Simulation summary

- Ba2CaWO6 in Fm-3m, +1.6% biaxial strain in the (001) plane: PET-MAD-S 1.6 (machine-learned potential) strain energy 6.027 meV atom⁻¹, average in-plane stress (tensile positive) 3.991 GPa
- CoPdO₂ delafossite, -1% equibiaxial strain in (0001): LDA cell volume per atom 9.7 Å^3/atom
- AlKTe₂ in I4/mcm, +2% equibiaxial strain in (001): BLYP+D3 strain energy 4.063 meV atom⁻¹, average in-plane stress (tensile positive) 0.894 GPa
- PdSe2 in Pa-3, -1.5% biaxial strain in the (110) plane: PET-OMAD-S (machine-learned potential) cell volume per atom 19.2 Å^3/atom; vs experimental value: unstrained PdSe2 (Pbca): volume 21.20 Å³/atom (diffraction)